{"compound": "Fe3WP2", "space_group": "P2_1/m, no. 11", "method": "r2SCAN meta-GGA", "formation enthalpy [eV per atom]": -0.27}
{"compound": "ScPdZnF7", "space_group": "P2_1/c, no. 14", "method": "r2SCAN meta-GGA", "largest site-resolved magnetic moment [Bohr magnetons]": 1.40, "magnetization [T]": 0.00, "energy advantage of parallel spin alignment over the best alternative arrangement [meV per magnetic atom]": -27}
{"compound": "SrAu4S3", "space_group": "C2/m", "method": "r2SCAN meta-GGA", "density [g/cm^3]": 8.02, "energy above the convex hull of competing phases [meV/atom]": 35, "E_coh [eV per atom]": 3.71}
{"compound": "CeRuB4", "space_group": "P4/mmm", "method": "r2SCAN meta-GGA", "density [g/cm^3]": 7.07, "E_coh [eV per atom]": 6.40, "electronic DOS g(E_F) [per eV per atom]": 0.439}
{"compound": "RhSc2Sb", "space_group": "Fm-3m, no. 225", "system": "(111) face", "method": "r2SCAN meta-GGA", "remark": "perhaps lowered by a distortion", "surface formation energy [J/m²]": 0.49}
{"compound": "Sn2GeSi", "space_group": "I-42d", "method": "r2SCAN meta-GGA", "density [g/cm^3]": 5.02, "energy above the convex hull of competing phases [meV/atom]": 91, "E_coh [eV per atom]": 3.68}
{"compound": "Mg2BPN4", "space_group": "I-4, no. 82", "method": "r2SCAN meta-GGA", "density [g/cm^3]": 3.33, "energy above the convex hull of competing phases [meV/atom]": 147, "E_coh [eV per atom]": 5.06}
{"compound": "LaCu2Au4", "space_group": "R-3m", "method": "r2SCAN meta-GGA", "formation enthalpy [eV per atom]": -0.34}
{"compound": "GaAu3BaS4", "space_group": "Pnna, no. 52", "method": "r2SCAN meta-GGA", "calculated bandgap [eV]": 2.01}
{"compound": "Mn8Nb3Zr", "space_group": "Cm, no. 8", "system": "(100) face", "method": "r2SCAN meta-GGA", "surface formation energy [J/m²]": 2.12}
{"compound": "LiMn2O4", "space_group": "Imma", "lab value": "LiMn2O4 (Fd-3m): band gap = 1.2 eV", "method": "r²SCAN+U", "calculated bandgap [eV]": 0.80}
{"compound": "Ni4Si3", "space_group": "I4/mmm, no. 139", "method": "r2SCAN meta-GGA", "formation enthalpy [eV per atom]": -0.35}
{"compound": "PtLa2P2O2", "space_group": "P-42_1m, no. 113", "system": "without spin polarization", "method": "r²SCAN+rVV10", "formation enthalpy [eV per atom]": -2.47}
{"compound": "BeSiP2", "space_group": "I-42d, no. 122", "system": "(211) face", "method": "r2SCAN meta-GGA", "surface formation energy [J/m²]": 1.28}
{"compound": "AlPO4", "space_group": "P-1", "lab value": "AlPO4 (phase not stated): formation enthalpy = -1733.8 kJ/mol (single crystal, 298 K)", "method": "r2SCAN meta-GGA", "formation enthalpy [eV per atom]": -2.68}
{"compound": "Co3Rh4Pt", "space_group": "P-6m2", "system": "double counting: fixed, bands: r2scan, kelvin: 600", "method": "r²SCAN+DMFT at 600 K with a fixed double counting, paramagnetic", "energy gap from paramagnetic DMFT [eV]": 0.0, "largest persistent on-site moment along one axis in the paramagnetic DMFT solution [Bohr magnetons]": 1.00, "maximum instantaneous local moment along a single axis (DMFT) [Bohr magnetons]": 1.72}
{"compound": "Fe3GaO6", "space_group": "Pna21", "method": "r²SCAN+U", "magnetization allowing for noncollinear spins [T]": 0.17, "ΔE = E(FM) − E(lowest order, noncollinear included) [meV per magnetic atom]": 210}
{"compound": "WFePt2", "space_group": "I4/mmm", "method": "r2SCAN meta-GGA", "K_0 [GPa]": 264}
{"compound": "TaZn2Y2N5", "space_group": "Cm, no. 8", "method": "r2SCAN meta-GGA", "calculated bandgap [eV]": 0.00}
{"compound": "BeAu5VSb3", "space_group": "Cm, no. 8", "method": "r²SCAN+rVV10", "largest site-resolved magnetic moment [Bohr magnetons]": 2.10, "magnetization [T]": 0.00, "spin polarization ratio at the Fermi energy (absolute value) [%]": 3, "energy advantage of parallel spin alignment over the best alternative arrangement [meV per magnetic atom]": -163}
{"compound": "Ir2NiO5", "space_group": "C2/m, no. 12", "method": "r²SCAN+U", "total magnetic moment per atom [μ_B/atom]": 0.00}
{"compound": "MgCu5O8", "space_group": "I-4m2, no. 119", "method": "r²SCAN+U", "largest site-resolved magnetic moment [Bohr magnetons]": 0.99, "magnetization [T]": 0.00}
{"compound": "Cu4Y3ErGe4", "space_group": "P6_3mc, no. 186", "method": "r²SCAN+rVV10", "density [g/cm^3]": 7.29, "energy above the convex hull of competing phases [meV/atom]": 3, "electronic DOS g(E_F) [per eV per atom]": 0.16}
{"compound": "LuTaRu4Sn2", "space_group": "R-3m", "system": "(11-20) surface", "method": "r2SCAN meta-GGA", "surface formation energy [J/m²]": 2.07}
{"compound": "WMoMn2", "space_group": "Fm-3m", "method": "r2SCAN meta-GGA", "modulus of elasticity in shear [GPa]": 50, "E [GPa]": 138}
{"compound": "AlSr2S3", "space_group": "Cm, no. 8", "method": "r2SCAN meta-GGA", "density [g/cm^3]": 3.05, "energy above the convex hull of competing phases [meV/atom]": 123, "E_coh [eV per atom]": 4.58}
{"compound": "CaMgRh2O5", "space_group": "P2/m", "method": "r2SCAN meta-GGA", "formation enthalpy [eV per atom]": -1.91}
{"compound": "Al2Fe2Si3", "space_group": "C2/m, no. 12", "method": "r2SCAN meta-GGA", "density [g/cm^3]": 4.36, "energy above the convex hull of competing phases [meV/atom]": 59, "E_coh [eV per atom]": 4.56, "electronic DOS g(E_F) [per eV per atom]": 0.40}
{"compound": "Al2O3", "space_group": "P2_1/c, no. 14", "lab value": "Al2O3 (hexagonal, R-3c): density = 4 g/cm³; Al2O3 (phase not stated): cohesive energy = 6.3166 eV per atom (0 K)", "method": "r2SCAN meta-GGA", "density [g/cm^3]": 3.51, "E_coh [eV per atom]": 6.39}
{"compound": "CrMn2Te3", "space_group": "Ibam, no. 72", "system": "(112) face", "method": "r2SCAN meta-GGA", "surface formation energy [J/m²]": 0.35}
{"compound": "alpha-quartz SiO2", "lab value": "formation enthalpy = -911 kJ/mol (α quartz, 298.15 K), cohesive energy = 1851 kJ/mol (quartz, 0 K)", "method": "the RPA on formation and cohesion (on r²SCAN's orbitals)", "RPA formation energy [eV per atom]": -3.06, "RPA cohesive energy [eV per atom]": 6.18}
{"compound": "CdCaTe2", "space_group": "P-42_1m, no. 113", "method": "r2SCAN meta-GGA", "total magnetic moment per atom [μ_B/atom]": 0.00}